{"compound": "InSb", "system": "+2.4% [110] uniaxial strain", "method": "r2SCAN", "remark": "without LO-TO splitting", "highest zone-center phonon [cm-1]": 173, "experiment": "unstrained InSb (F-43m): highest zone-centre phonon = 179.5 cm⁻¹ (300 K, THz-TDS and far-FTIR reflectivity)"}
{"compound": "Hf2Ti2CN", "space_group": "Cmmm", "method": "WC", "calculated band gap [eV]": 0.00}
{"compound": "TaNi5", "space_group": "Cmmm", "system": "-0.75% biaxial strain in the (001) plane", "method": "r²SCAN+rVV10", "volume [Å³/atom]": 11.3}
{"compound": "Ru2B3", "space_group": "P63/mmc", "method": "PBEsol", "resistivity at 300 K [μΩ cm]": 5.3}
{"compound": "Ag", "space_group": "Fm-3m", "system": "+1.6% uniaxial strain along [111], other dimensions held", "method": "HSE06", "density of states within about 0.2 eV of the Fermi level [states/eV per atom]": 0.236, "mean Fermi velocity [10⁵ m/s]": 16.13}
{"compound": "Sn2Ge2S3Se", "space_group": "Cm", "system": "+2% (001) biaxial strain", "method": "PET-OMat-S (machine-learned potential)", "volume [Å³/atom]": 24.9}
{"compound": "Ti5MoCo4", "space_group": "P4/mmm", "method": "MACE-MPA-0 (machine-learned potential)", "volume [Å³/atom]": 13.7}
{"compound": "LiYPtSn", "space_group": "F-43m", "method": "PBEsol", "remark": "without LO-TO splitting", "highest zone-center phonon [cm-1]": 337}
{"compound": "CaSnO3", "space_group": "R3c", "method": "HSE06", "calculated smallest direct gap [eV]": 4.196}
{"compound": "MgSc2Zn", "space_group": "P4mm", "method": "r2SCAN", "resistivity from phonons at 300 K (in the basal plane) [μΩ cm]": 35.57, "resistivity from phonons at 300 K (along c) [μΩ cm]": 75.94, "electron-phonon coupling constant λ": 0.510, "electrons' mean free path at 300 K [nm]": 3.480}
{"compound": "Mg2Zn5Se7", "space_group": "R3m", "system": "with the lattice vectors of Mg2Zn5S7", "method": "HSE06", "calculated smallest direct gap [eV]": 3.239}
{"compound": "NaNbTe2", "space_group": "P-6m2", "method": "r2SCAN", "remark": "doubtful", "hole mass (harmonic mean over directions) [m_e]": 0.948}
{"compound": "Y2Mn2CoRuGe4", "space_group": "C222", "method": "HSE06", "formation energy [eV/atom]": -0.64}
{"compound": "YSbV2O8", "space_group": "I-4m2", "method": "r2SCAN", "electron effective mass [m_e]": 1.55}
{"compound": "Ga4SeS3", "space_group": "Cm", "method": "rVV10", "hole mass (harmonic mean over directions) [m_e]": 0.271, "shear modulus (Hill average) [GPa]": 18.90, "Young's modulus (Hill average) [GPa]": 47.81, "Poisson's ratio (Hill average)": 0.265}
{"compound": "NaGeP", "space_group": "R3m", "method": "PBEsol", "lowest optical phonon at the zone centre (negative if imaginary) [cm⁻¹]": 104.8}